GGA-PBEsol gives MoCoAl<sub>2</sub> (P4/mmm) a volume of 13.2 Å³ per atom. r2SCAN+rVV10 predicts that MoH<sub>6</sub> (Im-3m) has a volume of 6.7 Å³ per atom. rev-vdW-DF2 gives Ta<sub>2</sub>Nb<sub>4</sub>C<sub>3</sub> (P-3m1) (uniaxial strain ε = +0.75% along [1-100]) a volume of 14.1 Å³ per atom. EAM (force field) predicts that C15 MgCu<sub>2</sub> (P = 15 GPa) has a volume of 13.7 Å³ per atom. When MgCu2 (Fd-3m) at ambient pressure is measured, the volume is 14.42 Å³/atom (diffraction). PBE+D3(BJ) predicts that Ga<sub>2</sub>AlAs<sub>3</sub> (Imm2) (-0.8% (001) biaxial strain) has a volume of 22.9 Å³ per atom. GGA-PBE predicts that LaFe<sub>2</sub>As<sub>2</sub> (P3<sub>2</sub>21) has a volume of 18.6 Å³ per atom. PET-MAD-S 1.6 (machine-learned potential) predicts that Sc<sub>2</sub>InN<sub>3</sub> (C2/m) has a volume of 11.8 Å³ per atom. GGA-PBEsol gives ScGa<sub>2</sub>Y<sub>3</sub>N<sub>6</sub> (Cm) a volume of 14.7 Å³ per atom.